Compound & Space group & Method & Remark & V/N [Å3/atom] & observed \\
\hline
Mn3P & P6322 & r2SCAN meta-GGA & not the ground state; doubtful & 15 & Mn3P (I-4): volume = 12.13 Å³/atom (diffraction) \\
Pb2Pt2SSe3 & P4mm, #99 & optB88-vdW & - & 24 & - \\